First-principles data

PBE+U gives InFeF$_{6}$ [P4$_{2}$nm] a unit-cell parameter a of 5.076 Å and a c-axis lattice parameter of 9.239 Å.
rev-vdW-DF2 predicts that ordered InTe$_{0.5}$Se$_{0.5}$ [P3m1] has a B$_{0}$ of 24 GPa.
PBE+D3(BJ) gives ZrSn$_{4}$S$_{10}$ [P$\bar{3}$m1] ((0001) in-plane biaxial strain of -1.6%) a cell volume per atom of 21.9 Å³ per atom.
DFT-LDA predicts that ordered Ga$_{0.5}$Al$_{0.5}$As$_{0.5}$Sb$_{0.5}$ [P3m1] (+1.2% uniaxial strain parallel to [1$\bar{1}$00]) has a strain energy of 0.938 meV per atom and a uniaxial tensile stress (negative in compression) of 1.047 GPa.
rev-vdW-DF2 predicts that InGa$_{2}$N$_{3}$ [P6$_{3}$/mcm] has a density ρ of 4.768 g/cc, an average distance from each atom to its closest neighbor of 1.887 Å, a unit-cell parameter a of 5.756 Å and an average distance from the Ga site to its 3 nearest neighbors of 1.852 Å.
vdW-DF predicts that Ga4AsSb3 [Amm2] (Amm2 order with 42% unlike pairs) (remark: doubtful: it includes the strain energy of another functional's geometry) has a total-energy difference E − E(ordered Pmm2) of 3.996 meV per atom.
DFT (PBEsol) predicts that ordered Zr$_{0.5}$Ti$_{0.5}$O$_{2}$ [Pmma] (+1.5% uniaxial strain parallel to [010]) has a conduction-band effective mass of 0.70 m_0.
In the lab, Ta5Si3 (I4/mcm) shows a formation enthalpy of -76 kcal/mol (298 K). revPBE gives hexagonal pentatantalum trisilicide (remark: doubtful: it includes the strain energy of another functional's geometry) an E$_{f}$ of -0.49 eV atom⁻¹.
PET-OMat-S (machine-learned potential) predicts that CoTaSi$_{2}$ [Pmmm] has an E$_{f}$ of -0.22 eV atom⁻¹.
DFT (PBEsol) predicts that Ga$_{4}$Al$_{2}$PAs$_{5}$ [Cm] ((100) in-plane biaxial strain of +3%) has a theoretical bandgap of 0.44 eV.
As measured, unstrained WS2 (3R, R3m) has an electronic permittivity of 19 (in the basal plane, 298 K, derived from reflectance at 0.83 um). PBE+D3(BJ) gives WS$_{2}$ (tungsten disulfide) [P6$_{3}$/mmc] ((0001) in-plane biaxial strain of +3%) a frequency of the lowest Γ-point optical mode (negative values denote imaginary frequencies) of 27.26 cm⁻¹ and a relative permittivity ε$_{r}$ (electronic contribution, averaged over directions) of 12.05.
DFT (r2SCAN) gives LuGaAl$_{2}$O$_{6}$ [C2/m] a conduction-band effective mass of 0.39 m_0.
HSE03 predicts that Th2N2Se [I4/mmm] has a theoretical bandgap of 2.41 eV.
As measured, unstrained MgO (rocksalt, Fm-3m) has a highest zone-centre phonon of 396 cm⁻¹ (single crystal, 300 K, infrared spectroscopic ellipsometry). DFT (PBEsol) predicts that MgO [Fm-3m] (+2.4% biaxial strain in the (001) plane) (remark: without LO-TO splitting) has an ω$_{max}$(Γ) of 445 cm⁻¹.
PET-OMat-S (machine-learned potential) gives Bi$_{2}$RuAlO$_{6}$ [R$\bar{3}$] a cell volume per atom of 11.9 Å³ per atom.
HSE06@PBE gives Ba$_{2}$HgB$_{2}$O$_{6}$ [R$\bar{3}$m] (at 8 gigapascals) a theoretical smallest direct gap of 3.559 eV.
hybrid DFT (HSE06) gives Rb4GaVF12 [P-3m1] a theoretical smallest direct gap of 2.787 eV.
DFT (PBE) predicts that ordered In$_{0.75}$Al$_{0.25}$Sb [Pm] (-2% uniaxial strain parallel to [100]) has a maximum first-shell bond length around aluminum of 2.756 Å and an average Poisson strain of 0.557 %.
GW (G0W0 from PBE) gives zinc blende Si$_{0.5}$Ge$_{0.5}$ [F$\bar{4}$3m] a theoretical smallest direct gap of 2.463 eV.
SevenNet-0+D3(BJ) (machine-learned potential) predicts that InGaSe2 [R3m] (at 2 GPa) (remark: without LO-TO splitting) has an ω$_{max}$(Γ) of 267 cm⁻¹.
DFT (PBE) predicts that NiBrI [R3m] has a largest local spin magnetic moment μ$_{spin}$ of 1.266 μ_B.
DFT (PBE) predicts that In$_{4}$GaAs$_{2}$Bi$_{3}$ [I$\bar{4}$m2] has a cell volume per atom of 34.3 Å³ per atom.
PET-OMAD-S (machine-learned potential) predicts that W$_{2}$N (ditungsten nitride) [R$\bar{3}$m] has a cell volume per atom of 11.9 Å³ per atom.
PBE+U predicts that MnFeO$_{3}$ [R3c] (at 12 gigapascals) (remark: doubtful) has a DOS within ~0.2 eV of E$_{F}$ of 0.443 states/eV per atom and a spin polarisation near the Fermi level of -18.21 %.